GeBi2Sb2Te7 in P3m1, -3% biaxial strain in the (0001) plane / rev-vdW-DF2 / E_strain 13.15 meV/atom / average of the two in-plane principal stresses (tension taken as positive) -2.211 GPa / orientationally averaged effective hole mass (harmonic average) 0.091 m0
Ni in Fd-3m / GGA-PBEsol / net magnetic moment μ 0.39 μB/atom [experiment: Ni (fcc, Fm-3m): saturation moment per atom 0.604 μB (0 K)]
CoNiAl2 in P4/mmm, -2.4% biaxial strain in the (110) plane / EAM (force field) / V/N 14.2 Å³/atom
LaSc2FeO6 in R3 / GGA-PBEsol / net magnetic moment μ 0.50 μB/atom
BaPbZr2O6 in Amm2 / GGA-PBE / calculated bandgap energy 3.40 eV
Co2Ni2SiGe3 in Pm, -3% uniaxial strain along [010], other dimensions held / GGA-PBE / density of electronic states g(E) within roughly 0.2 eV on either side of the Fermi level 0.366 states/eV per atom
TaNb3VN5 in Cm, -1.2% biaxial strain in the (001) plane / GGA-PBEsol / V/N 10.1 Å³/atom
InGa2Al3As6 in P31m / r²SCAN / elastic stiffness constant C33 153.4 GPa / elastic stiffness constant C44 34.05 GPa / Poisson's ratio from the Hill-averaged bulk and shear moduli 0.256 / empirically predicted hardness HV 6.294 GPa / polycrystalline longitudinal elastic wave velocity vl 5.263 km s⁻¹ / vt (polycrystal) 3.014 km s⁻¹
cubic WO3, -2.4% uniaxial strain along [111] / MACE-MPA-0 (machine-learned potential) (remark: without LO-TO splitting) / top zone-centre optical mode 598 cm⁻¹
MoSeTe in P63mc / PBE+D3(BJ) / elastic stiffness constant C13 15.63 GPa / elastic stiffness constant C33 72.06 GPa / elastic stiffness constant C44 26.98 GPa / Poisson's ratio from the Hill-averaged bulk and shear moduli 0.192
CdBe3Te4 in Cm / LAK / orientationally averaged effective hole mass (harmonic average) 0.396 m0
NiSb2F12 in P-1 / rev-vdW-DF2 / V/N 13.1 Å³/atom
MgAg2SiSe4 in I-4, on the lattice of MgAg2SiS4 / DFT-LDA / orientationally averaged effective hole mass (harmonic average) 0.459 m0
Sr2CuWO6 in Fm-3m / AM05 (remark: doubtful: it includes the strain energy of another functional's geometry) / formation energy per atom -2.32 eV per atom
SrCu2Ga in R-3m, -0.5% uniaxial strain along [0001] / GGA-PBE / density of electronic states g(E) within roughly 0.2 eV on either side of the Fermi level 0.483 states/eV per atom / mean Fermi velocity ⟨vF⟩ 6.246 10⁵ m/s
YSc2InN4 in P2/m, +2.25% biaxial strain in the (001) plane / LAK / V/N 13.3 Å³/atom
PrN in Fm-3m, +0.5% biaxial strain in the (001) plane / SevenNet-0 (machine-learned potential) (remark: without LO-TO splitting) / top zone-centre optical mode 176 cm⁻¹
tetragonal BaNi2As2 / GGA-PBEsol / lattice constant a 4.067 Å / lattice parameter c 11.67 Å / density 6.960 g/cm3 / ⟨dNN⟩ 2.542 Å / shortest bond length from Ni to its first coordination sphere 2.332 Å / longest Ni–neighbour distance in the first coordination sphere 2.332 Å [experiment: a = 4.144, c = 11.656 Å (single crystal, 250 K, single-crystal X-ray diffraction)]
GeHfO4 in Cmmm / SevenNet-l3i5 (machine-learned potential) (remark: without LO-TO splitting) / top zone-centre optical mode 758 cm⁻¹
YInGaN3 in C2/m, on the lattice of YInAlN3 / GGA-PBEsol / ⟨dNN⟩ 2.175 Å / average distance from the Ga site to its 6 nearest neighbors 2.250 Å
AlB3N4 in Imm2 / GFN1-xTB (tight binding) (remark: doubtful: it relaxed to a cell whose proportions differ from the given one's by over 8%) / CBM effective mass 1.22 m0
chalcopyrite AgGaSe2, -0.8% uniaxial strain along [100] / GGA-PBEsol / V/N 24.4 Å³/atom [experiment: unstrained AgGaSe2 (I-42d): volume 24.26 Å³/atom (diffraction)]
Zr2TaNb2N5 in R3m, -0.75% biaxial strain in the (0001) plane / GGA-PBE / calculated bandgap energy 0.00 eV
Ca2AlBiO6 in Fm-3m, at 6 GPa / GGA-PBEsol (remark: doubtful) / orientationally averaged effective hole mass (harmonic average) 0.914 m0